Calculated properties

A neutral native As interstitial (As_i) in trigonal In2GaAl3As6 [#156] (36-atom supercell, referenced to the pure elements) was studied in LDA (remark: doubtful: it includes the strain energy of another functional's geometry), where its E_form equals 2.46 eV.

Within HISS, the (100) surface of tetragonal MgHg2Zn2Se5 [#119] (t_film = 6.2 Å) is found to have an E_vac − E_VBM of 6.22 eV.

Within HSE06, the (001) surface of monoclinic Nb2WMo8 [#12] (t_film = 20.4 Å) is found to have an electron work function of 3.58 eV.

Within WC, a neutral K-on-Na antisite in KNaLi2S2 [P4mm] (24-atom cell, from the pure elements) (remark: doubtful: it includes the strain energy of another functional's geometry) is found to have an E_form of -0.18 eV.

Within HSE06, the (100) surface of tetragonal LaCoGeN [#129] (t_film = 7.6 Å) is found to have a computed bandgap energy of 0.00 eV.

Within HSE06, a neutral Bi-on-Sr antisite (Bi_Sr) in rhombohedral SrBi2ZrO6 [#146] (supercell of 40 atoms) is found to have a computed largest eigenvalue gap in the neighborhood of the Fermi level of 1.561 eV, a computed HOMO-LUMO energy gap ΔEHL of 1.423 eV, a total spin magnetic moment of the cell of 1 μB and a maximum local spin moment of 0.198 μB.

Within HISS, the (101) surface of La4YSn3 [I4/mcm] (8.3 Å film) is found to have a computed bandgap energy of 0.00 eV.

Within r²SCAN, Ga substituting for Cu in Pd6AuCu2Sn3 [Pmmm] (12.5% Ga) is found to have a density of states N(E) averaged over approximately EF ± 0.4 eV of 0.433 states/eV per atom.

The (0001) surface of hexagonal YH3O3 [#176] (t_film = 5.2 Å) was studied in SCAN (remark: doubtful: it includes the strain energy of another functional's geometry), where its γ_surf equals 0.86 J/m².

Within PBEsol, tetragonal SrPdCuGe2 [#119] is found to have a B0 of 85 GPa.

tetragonal SrRh2Sn2 [#139] was studied in PET-OMat-S (machine-learned potential), where its Voigt–Reuss–Hill shear modulus equals 28.46 GPa, its VRH-averaged elastic modulus E equals 75.27 GPa, its elastic stiffness constant C11 equals 104.3 GPa, its elastic stiffness constant C12 equals 54.09 GPa, its elastic stiffness constant C13 equals 55.01 GPa and its elastic stiffness constant C33 equals 99.73 GPa.

monoclinic Hg8SeS3Te4 [#5] was studied in PBEsol, where its computed bandgap energy equals 0.00 eV.

A neutral vacant Co site (Va_Co) in hexagonal W2Rh3Co3 [#187] (supercell of 24 atoms) was studied in HSE06, where its density of states N(E) averaged over approximately EF ± 0.4 eV equals 0.371 states/eV per atom, its spin polarisation in the vicinity of the Fermi level equals -5.11 %, its total spin magnetic moment of the cell equals 11.43 μB and its maximum local spin moment equals 1.834 μB.

Within HSE06, the (10-10) surface of Ni5Al [P-62m] (3.7 Å film) (remark: doubtful: it includes the strain energy of another functional's geometry) is found to have a γ_surf of 1.76 J/m².

cubic Cs2InCrI6 [#225] was studied in r2SCAN+rVV10 (remark: not the ground state), where its maximum local spin moment equals 3.233 μB.

A neutral Ca-on-Bi antisite (Ca_Bi) in monoclinic CaRuBi2O8 [#10] (supercell of 24 atoms) was studied in HSE06, where its density of states N(E) averaged over approximately EF ± 0.4 eV equals 0.145 states/eV per atom.

Within r²SCAN, CaTaPd6 [P4/mmm] is found to have a density of states N(E) averaged over approximately EF ± 0.4 eV of 0.350 states/eV per atom.

Within r²SCAN, a neutral vacant S site (Va_S) (site 1 of 4) in monoclinic TlCr5S8 [#12] (supercell of 28 atoms) (remark: not the ground state) is found to have a total spin magnetic moment of the cell of 32 μB and a maximum local spin moment of 3.216 μB.

Within r2SCAN+SOC, the (110) surface of cubic Ca2PdAu [#225] (t_film = 5.0 Å) is found to have a γ_surf of 0.68 J/m².

Within PBEsol, a (001) film of Sr2PdIn2 (≈11-Å-thick layer, indices in the ordered crystal's lattice basis) is found to have a unit cell dimension a of 4.431 Å, a unit-cell edge length b of 11.78 Å, a mean nearest-neighbour (NN) spacing of 2.942 Å and a geometric thickness (center to center of the outermost atoms) of 8.247 Å.

The (001) surface of tetragonal YZr4N4 [#87] (t_film = 6.8 Å) was studied in r²SCAN, where its γ_surf equals 1.51 J/m².

Mn substituting for Ti (site 2 of 2) in La4Ti3O12 [R-3] (1 in 6) was studied in PBEsol, where its computed largest eigenvalue gap in the neighborhood of the Fermi level equals 1.807 eV and its computed HOMO-LUMO energy gap ΔEHL equals 1.807 eV. In the lab, undoped La4Ti3O12 (R-3) shows a band gap of 3.95 eV (powder, diffuse reflectance onset).

Within LDA, a Br substitutional on S (Br_S) (next to 2 Cd and 2 Zn) in monoclinic Mg2CdZn3S6 [#8] (1 in every 12 substituted) (remark: doubtful: the moment doesn't fit the electron count, so bands are partly filled on this k-mesh) is found to have a total spin magnetic moment of the cell of 0.524 μB and a maximum local spin moment of 0.043 μB.

Within vdW-DF2, the (001) surface of orthorhombic SnO2 [#62] (t_film = 11.3 Å) is found to have an E_vac − E_VBM of 8.29 eV. Experiment gives SnO2 (P42/mnm) an ionisation energy of 7.9 eV (valence band maximum relative to vacuum).

Within r²SCAN, cubic LiTaRuSi [#216] is found to have a unit cell dimension a of 6.008 Å.

Within r²SCAN, the (110) surface of rock-salt ScSe [#225] (t_film = 3.8 Å) is found to have a density of states N(E) averaged over approximately EF ± 0.2 eV of 0.935 states/eV per atom.

The (100) surface of monoclinic Co2Pt2Ni5 [#12] (t_film = 10.2 Å) was studied in r2SCAN+rVV10, where its computed bandgap energy equals 0.00 eV.

A Ba substitutional on K (Ba_K) in trigonal KNaCd2Sb2 [#164] (1 in every 4 substituted) was studied in SCAN+rVV10 (remark: doubtful: it includes the strain energy of another functional's geometry), where its ΔE_sub equals -1.03 eV.

Within PBEsol, monoclinic Cu4AlGa2BS8 [#5] (remark: doubtful: it relaxed to a cell whose proportions differ from the given one's by over 8%) is found to have a computed bandgap energy of 1.33 eV.

Within SevenNet-0 (machine-learned potential), cubic Pb6HfO8 [#225] is found to have a formation energy from the elements of -1.47 eV atom⁻¹.

Within PBE0, a neutral S vacancy in CaSO4 [I41/a] (24-atom cell) is found to have a computed HOMO-LUMO energy gap ΔEHL of 3.268 eV, a total spin magnetic moment of the cell of 2 μB and a maximum local spin moment of 0.510 μB.

Within PBEsol+DMFT, the (001) surface of orthorhombic Sr2FeO3 [#71] (t_film = 12.4 Å) is found to have a largest long-lived d-shell local moment in the paramagnetic state of 3.804 μB and a largest equal-time local magnetic moment of any d shell of 3.852 μB.